Calculated properties

| Crystal | Space group | Case | Theory | Remark | Result | lab value |
|---|---|---|---|---|---|---|
| BaPbSn2O6 | P4/mmm | at 5 GPa | GGA-PBEsol | - | cell parameter a 4.066 angstrom; unit-cell edge length c 8.123 angstrom; D_calc 8.382 g/cc; mean nearest-neighbour distance 2.195 angstrom | - |
| Hf4ZrNbN6 | P3m1 | +1.5% biaxial strain in the (0001) plane | r2SCAN meta-GGA | - | cell parameter a 3.232 angstrom; unit-cell edge length c 15.46 angstrom; D_calc 11.66 g/cc; mean nearest-neighbour distance 2.248 angstrom; shortest Nb–neighbor distance in the first coordination shell 2.277 angstrom; first-shell Nb bond distance (max.) 2.281 angstrom | - |
| Ti2MoPtSi4 | Pm | - | GGA-PBEsol | - | cell parameter a 4.793 angstrom; b-axis length 3.630 angstrom; unit-cell edge length c 6.805 angstrom; D_calc 7.082 g/cc; mean nearest-neighbour distance 2.469 angstrom; lattice parameter β (conventional cell) 98.74 deg | - |
| Ba3ZrTi2O9 | P4mm | at 5 GPa | GGA-PBEsol | - | cell parameter a 4.021 angstrom; unit-cell edge length c 11.98 angstrom; D_calc 6.369 g/cc; mean nearest-neighbour distance 2.135 angstrom; shortest O–neighbor distance in the first coordination shell 1.895 angstrom; first-shell O bond distance (max.) 2.086 angstrom | - |
| Li2H6SeSO10 | P1 | - | GGA-PBEsol | - | cell parameter a 5.361 angstrom; b-axis length 5.460 angstrom; unit-cell edge length c 7.614 angstrom; D_calc 2.451 g/cc; mean nearest-neighbour distance 1.326 angstrom; shortest Se–neighbor distance in the first coordination shell 1.632 angstrom | - |
| ZrTiN2 | P2/m | - | GGA-PBEsol | - | cell parameter a 5.373 angstrom; b-axis length 3.105 angstrom; unit-cell edge length c 10.30 angstrom; D_calc 6.554 g/cc; mean nearest-neighbour distance 2.168 angstrom; lattice parameter β (conventional cell) 99.95 deg | - |
| PtCoSi4 | R-3m | at 16 GPa | GGA-PBEsol | - | cell parameter a 3.785 angstrom; unit-cell edge length c 38.06 angstrom; D_calc 7.731 g/cc; mean nearest-neighbour distance 2.267 angstrom; average distance from the Pt site to its 8 nearest neighbors 2.414 angstrom | - |
| B2S2Te | I41md | at 3 GPa | GGA-PBE | - | cell parameter a 6.168 angstrom; unit-cell edge length c 8.612 angstrom; D_calc 4.325 g/cc; mean nearest-neighbour distance 1.989 angstrom; shortest Te–neighbor distance in the first coordination shell 2.246 angstrom; first-shell Te bond distance (max.) 2.246 angstrom | - |
| trigonal IrTe2 | - | - | PBE+D3(BJ) | - | cell parameter a 3.939 angstrom; unit-cell edge length c 5.290 angstrom; D_calc 10.46 g/cc; mean nearest-neighbour distance 2.657 angstrom | a = 3.93 Å (CdI2 type), density = 10.3 g/cm³ (X-ray density) |
| CdZnTe2 | Pmm2 | +0.5% biaxial strain in the (001) plane | GGA-PBE | - | cell parameter a 4.534 angstrom; b-axis length 4.535 angstrom; unit-cell edge length c 19.20 angstrom; D_calc 5.463 g/cc; mean nearest-neighbour distance 2.751 angstrom; shortest Te–neighbor distance in the first coordination shell 2.703 angstrom | - |
| K4NaCl5 | I4/m | at 4 GPa | GGA-PBE | - | cell parameter a 9.348 angstrom; unit-cell edge length c 5.951 angstrom; D_calc 2.277 g/cc; mean nearest-neighbour distance 2.860 angstrom; minimum nearest-neighbour distance for Na 2.779 angstrom | - |
| SiO2 | P6222 | -0.75% uniaxial strain along [0001] | GGA-PBE | - | cell parameter a 5.121 angstrom; unit-cell edge length c 5.543 angstrom; D_calc 2.377 g/cc; mean nearest-neighbour distance 1.622 angstrom; shortest Si–neighbor distance in the first coordination shell 1.622 angstrom; first-shell Si bond distance (max.) 1.622 angstrom | unstrained SiO2 (high quartz, P6222): a = 4.999, c = 5.457 Å (high-temperature form); unstrained SiO2 (β-quartz, P6222): density = 2.53 g/cm³ |
| NbMo | Cmmm | - | GGA-PBE | - | cell parameter a 3.228 angstrom; b-axis length 4.596 angstrom; unit-cell edge length c 4.526 angstrom; D_calc 9.340 g/cc; mean nearest-neighbour distance 2.780 angstrom; shortest Nb–neighbor distance in the first coordination shell 2.780 angstrom | - |
| Ti4CN3 | Cmmm | - | GGA-PBE | - | cell parameter a 6.039 angstrom; b-axis length 8.547 angstrom; unit-cell edge length c 3.017 angstrom; D_calc 5.236 g/cc; mean nearest-neighbour distance 2.125 angstrom; shortest C–neighbor distance in the first coordination shell 2.114 angstrom | - |
| Mg2GeSiN4 | Pc | - | r2SCAN meta-GGA | - | cell parameter a 5.078 angstrom; b-axis length 5.384 angstrom; unit-cell edge length c 8.255 angstrom; D_calc 3.826 g/cc; mean nearest-neighbour distance 1.838 angstrom; lattice parameter β (conventional cell) 127.8 deg | - |
| alpha-AlH3 | - | +2% uniaxial strain along [0001] | GGA-PBE | doubtful | cell parameter a 4.452 angstrom | unstrained AlH3 (α, R-3c): a = 4.449, c = 11.804 Å |
| Sr2CaO3 | P-3m1 | - | GGA-PBE | - | cell parameter a 3.595 angstrom; unit-cell edge length c 8.819 angstrom; D_calc 4.431 g/cc; mean nearest-neighbour distance 2.529 angstrom; shortest Ca–neighbor distance in the first coordination shell 2.483 angstrom; first-shell Ca bond distance (max.) 2.483 angstrom | - |
| CdF2 | - | sheet | GGA-PBE | - | cell parameter a 3.552 angstrom; mean nearest-neighbour distance 2.279 angstrom; separation of the outermost nuclei along the surface normal 1.987 angstrom; shortest Cd–neighbor distance in the first coordination shell 2.279 angstrom; first-shell Cd bond distance (max.) 2.279 angstrom | - |
| beta-Ge3N4 | - | +1% biaxial strain in the (0001) plane | GGA-PBE | - | cell parameter a 8.211 angstrom; unit-cell edge length c 3.101 angstrom; D_calc 5.024 g/cc; mean nearest-neighbour distance 1.861 angstrom; shortest N–neighbor distance in the first coordination shell 1.861 angstrom; first-shell N bond distance (max.) 1.877 angstrom | unstrained Ge3N4 (phase not stated): density = 5.2 g/cm³; unstrained Ge3N4 (β, P63/m): a = 8.028, c = 3.077 Å |
| HgZnSe2 | P3m1 | +2% uniaxial strain along [0001] | GGA-PBEsol | - | cell parameter a 4.119 angstrom; unit-cell edge length c 7.014 angstrom; D_calc 6.831 g/cc; mean nearest-neighbour distance 2.514 angstrom; shortest Se–neighbor distance in the first coordination shell 2.458 angstrom; first-shell Se bond distance (max.) 2.641 angstrom | - |
| Mg4ZnCdO6 | Pm | -1% biaxial strain in the (001) plane | r2SCAN meta-GGA | - | cell parameter a 5.235 angstrom; b-axis length 3.011 angstrom; unit-cell edge length c 7.528 angstrom; D_calc 5.191 g/cc; mean nearest-neighbour distance 2.102 angstrom; shortest Mg–neighbor distance in the first coordination shell 2.058 angstrom | - |
| PdCoSe2 | R-3m | +2.4% biaxial strain in the (0001) plane | GGA-PBE | - | cell parameter a 3.471 angstrom; unit-cell edge length c 22.15 angstrom; D_calc 6.968 g/cc; mean nearest-neighbour distance 2.386 angstrom; shortest Pd–neighbor distance in the first coordination shell 2.414 angstrom; first-shell Pd bond distance (max.) 2.414 angstrom | - |
| Cu2MgSnS4 | P-3m1 | at 2 GPa | GGA-PBE | - | cell parameter a 3.822 angstrom; unit-cell edge length c 14.02 angstrom; D_calc 3.729 g/cc; mean nearest-neighbour distance 2.230 angstrom; shortest Sn–neighbor distance in the first coordination shell 2.653 angstrom; first-shell Sn bond distance (max.) 2.653 angstrom | - |
| Ti2Ga | P63/mmc | - | GGA-PBE | - | cell parameter a 4.528 angstrom; unit-cell edge length c 5.468 angstrom; D_calc 5.658 g/cc; mean nearest-neighbour distance 2.654 angstrom; shortest Ti–neighbor distance in the first coordination shell 2.614 angstrom; first-shell Ti bond distance (max.) 2.950 angstrom | a = 4.51 Å (NiAs type) |
| Zn8S7Se | P3m1 | +0.75% biaxial strain in the (0001) plane | GGA-PBE | - | cell parameter a 3.900 angstrom; unit-cell edge length c 25.21 angstrom; D_calc 4.133 g/cc; mean nearest-neighbour distance 2.365 angstrom; shortest Zn–neighbor distance in the first coordination shell 2.350 angstrom; first-shell Zn bond distance (max.) 2.476 angstrom | - |
| Rb3NiCrO4 | Cmcm | - | PBE+U | - | cell parameter a 6.477 angstrom; b-axis length 9.854 angstrom; unit-cell edge length c 11.16 angstrom | - |
| MgZnO2 | Cm | - | GGA-PBEsol | - | cell parameter a 11.72 angstrom; b-axis length 3.267 angstrom; unit-cell edge length c 7.638 angstrom; D_calc 4.261 g/cc; mean nearest-neighbour distance 1.973 angstrom | - |
| cubic La2O3 | - | +1.6% biaxial strain in the (111) plane | r2SCAN meta-GGA | - | cell parameter a 11.45 angstrom; D_calc 5.777 g/cc; mean nearest-neighbour distance 2.422 angstrom; shortest La–neighbor distance in the first coordination shell 2.406 angstrom; first-shell La bond distance (max.) 2.525 angstrom; relative change in the (111) interplanar spacing -1.484 % | unstrained La2O3 (Ia-3): a = 11.4 Å (powder); unstrained La2O3 (cubic, Ia-3): density = 5.898 g/cm³ |
| CaMg2Bi2 | P-3m1 | - | GGA-PBEsol | - | cell parameter a 4.733 angstrom; unit-cell edge length c 7.598 angstrom; D_calc 5.707 g/cc; mean nearest-neighbour distance 2.987 angstrom; shortest Mg–neighbor distance in the first coordination shell 2.915 angstrom; first-shell Mg bond distance (max.) 2.973 angstrom | a = 4.724 Å (trigonal CaAl2Si2-type, 300 K, powder XRD), density = 5.8 g/cm³ (Al2CaSi2 type, direct density measurement) |
| Ba2SrTi3O9 | Amm2 | +1.2% biaxial strain in the (001) plane | GGA-PBEsol | - | cell parameter a 3.982 angstrom; b-axis length 5.686 angstrom; unit-cell edge length c 16.78 angstrom; D_calc 5.682 g/cc; mean nearest-neighbour distance 2.066 angstrom; shortest Sr–neighbor distance in the first coordination shell 2.621 angstrom | - |
| WMoSe2Te2 | Pm | +2% uniaxial strain along [100] | rev-vdW-DF2 | - | cell parameter a 6.200 angstrom; b-axis length 3.385 angstrom; unit-cell edge length c 13.49 angstrom; D_calc 8.133 g/cc; mean nearest-neighbour distance 2.647 angstrom; shortest Se–neighbor distance in the first coordination shell 2.538 angstrom | - |
| PbSnBi2 | P3m1 | +0.75% biaxial strain in the (0001) plane | GGA-PBE | - | cell parameter a 5.099 angstrom; unit-cell edge length c 6.944 angstrom; D_calc 7.901 g/cc; mean nearest-neighbour distance 3.164 angstrom; shortest Sn–neighbor distance in the first coordination shell 3.166 angstrom; first-shell Sn bond distance (max.) 3.697 angstrom | - |